{"formula": "layered LiMoO2", "sg": "R-3m", "case": "at 4 GPa", "xc": "HSE12s", "density of states within about 0.2 eV of the Fermi level [states/eV per atom]": 0.185, "mean Fermi velocity [10⁵ m/s]": 8.256}
{"formula": "Mn2B2Si", "sg": "Cmmm", "case": "-1.6% biaxial strain in the (001) plane", "xc": "r2SCAN+rVV10", "density of states within about 0.2 eV of the Fermi level [states/eV per atom]": 0.361, "energy relative to the unstrained cell [meV/atom]": 9.605, "mean in-plane stress, positive in tension [GPa]": -11.72}
{"formula": "PdAlO2", "sg": "R-3m", "xc": "BEEF-vdW", "density of states within about 0.2 eV of the Fermi level [states/eV per atom]": 0.137, "shear modulus (Hill average) [GPa]": 92.32, "Young's modulus (Hill average) [GPa]": 235.9, "elastic constant C11 [GPa]": 313.0, "elastic constant C12 [GPa]": 95.96, "elastic constant C13 [GPa]": 64.03}
{"formula": "Sr₃ZnMg₃Si₂ (strontium zinc magnesium silicide)", "sg": "P6̄2m", "case": "on the lattice of Sr3ZnAl3Si2", "xc": "HISS", "density of states within about 0.2 eV of the Fermi level [states/eV per atom]": 0.520}
{"formula": "Ag-Au-In compound AgAuIn₂", "sg": "P3̄m1", "case": "on the lattice of PdAuIn2", "xc": "OFR2", "density of states within about 0.2 eV of the Fermi level [states/eV per atom]": 0.394, "mean Fermi velocity [10⁵ m/s]": 10.71}
{"formula": "Ti-Mo-Pt-Al compound TiMoPtAl₃", "sg": "Amm2", "xc": "HSEsol", "density of states within about 0.2 eV of the Fermi level [states/eV per atom]": 0.192}
{"formula": "Hf-Pd-Cu compound HfPdCu", "sg": "P4/nmm", "xc": "optB86b-vdW", "density of states within about 0.2 eV of the Fermi level [states/eV per atom]": 0.320}
{"formula": "MgRh3B", "sg": "P63/mmc", "xc": "optB86b-vdW", "density of states within about 0.2 eV of the Fermi level [states/eV per atom]": 0.822}
{"formula": "Nb-Co-Mo compound NbCoMo₄", "sg": "Cmm2", "case": "+0.8% biaxial strain in the (001) plane", "xc": "DFT (PBEsol)", "density of states within about 0.2 eV of the Fermi level [states/eV per atom]": 0.761, "energy relative to the unstrained cell [meV/atom]": 2.365, "mean in-plane stress, positive in tension [GPa]": 3.104}
{"formula": "Ag₃AuSe₂ (silver gold selenide)", "sg": "R32", "xc": "optB86b-vdW", "density of states within about 0.2 eV of the Fermi level [states/eV per atom]": 0.067}
{"formula": "Ti-Zr compound Ti₅Zr", "sg": "P6̄2m", "xc": "DFT (r2SCAN)", "density of states within about 0.2 eV of the Fermi level [states/eV per atom]": 1.006}
{"formula": "D019 Fe3Ga", "sg": "P63/mmc", "xc": "DFT (PBEsol)", "density of states within about 0.2 eV of the Fermi level [states/eV per atom]": 0.771, "spin polarisation near the Fermi level [%]": 13.19, "largest spin moment on one atom [μB]": 2.169, "experiment": "Fe3Ga (Fm-3m): ordered moment = 2.18 μB (for Fe, 298 K, site D)"}
{"formula": "Ag₂HgSnSe₂Te₂", "sg": "Fmm2", "xc": "DFT (r2SCAN)", "density of states within about 0.2 eV of the Fermi level [states/eV per atom]": 0.051}
{"formula": "Hf-Ir compound HfIr", "sg": "P4/mmm", "case": "on the lattice of NbIr", "xc": "DFT (PBEsol)", "density of states within about 0.2 eV of the Fermi level [states/eV per atom]": 0.794, "mean Fermi velocity [10⁵ m/s]": 6.420}
{"formula": "HfRhNiCu", "sg": "Pmmm", "case": "-0.8% biaxial strain in the (001) plane", "xc": "GAM", "density of states within about 0.2 eV of the Fermi level [states/eV per atom]": 0.330, "mean Fermi velocity [10⁵ m/s]": 2.781, "energy relative to the unstrained cell [meV/atom]": 1.747, "mean in-plane stress, positive in tension [GPa]": -2.272}
{"formula": "Sc-Zr-Ru-Co compound ScZrRuCo", "sg": "P4mm", "xc": "DFT (r2SCAN)", "density of states within about 0.2 eV of the Fermi level [states/eV per atom]": 0.407, "mean Fermi velocity [10⁵ m/s]": 3.441}
{"formula": "Zr₂VC₃ (zirconium vanadium carbide)", "sg": "P3̄m1", "xc": "hybrid DFT (HSE06)", "density of states within about 0.2 eV of the Fermi level [states/eV per atom]": 0.286, "shear modulus (Hill average) [GPa]": 192.9, "Young's modulus (Hill average) [GPa]": 465.4, "elastic constant C11 [GPa]": 509.9, "elastic constant C12 [GPa]": 138.1, "elastic constant C13 [GPa]": 138.8}
{"formula": "Fe-Pt-Cu compound FePtCu₂", "sg": "P4mm", "case": "on the lattice of FeNiCu2", "xc": "TM", "density of states within about 0.2 eV of the Fermi level [states/eV per atom]": 0.584, "mean Fermi velocity [10⁵ m/s]": 4.890, "spin polarisation near the Fermi level [%]": -35.52, "largest spin moment on one atom [μB]": 2.563}
{"formula": "BaRh₃B₂ (barium rhodium boride)", "sg": "P6/mmm", "case": "+2% biaxial strain in the (0001) plane", "xc": "r2SCAN+SOC", "density of states within about 0.2 eV of the Fermi level [states/eV per atom]": 0.276, "energy relative to the unstrained cell [meV/atom]": 13.37, "mean in-plane stress, positive in tension [GPa]": 7.378}
{"formula": "Co₃Si (cobalt silicide)", "sg": "P6₃/mmc", "case": "+2.4% uniaxial strain along [0001]", "xc": "hybrid DFT (HSE06)", "density of states within about 0.2 eV of the Fermi level [states/eV per atom]": 0.492, "energy relative to the unstrained cell [meV/atom]": 8.042, "uniaxial stress, positive in tension [GPa]": 10.82}
{"formula": "Co2FeGa", "sg": "P4/mmm", "xc": "r2SCAN+rVV10", "density of states within about 0.2 eV of the Fermi level [states/eV per atom]": 0.416, "mean Fermi velocity [10⁵ m/s]": 3.800, "spin polarisation near the Fermi level [%]": -8.26, "largest spin moment on one atom [μB]": 2.949}
{"formula": "Sc-Zn-Ga compound Sc₃Zn₂Ga", "sg": "P3̄m1", "case": "+0.8% biaxial strain in the (0001) plane", "xc": "hybrid DFT (HSE06)", "density of states within about 0.2 eV of the Fermi level [states/eV per atom]": 0.506, "energy relative to the unstrained cell [meV/atom]": 1.678, "mean in-plane stress, positive in tension [GPa]": 1.616}
{"formula": "Co₄N (tetracobalt nitride)", "sg": "Pm3̄m", "xc": "r2SCAN+SOC", "density of states within about 0.2 eV of the Fermi level [states/eV per atom]": 0.993, "largest spin moment on one atom [μB]": 2.082, "largest orbital moment on one atom, in size [μB]": 0.078, "experiment": "Co4N (Pm-3m): ordered moment = 1.75 μB (film, for Co, 17 K, polarised neutron reflectivity at 0.5 T)"}
{"formula": "Ta2RhNiCu2Al2", "sg": "P-4m2", "case": "on the lattice of Hf2RhNiCu2Al2", "xc": "DFT (PBEsol)", "density of states within about 0.2 eV of the Fermi level [states/eV per atom]": 0.347}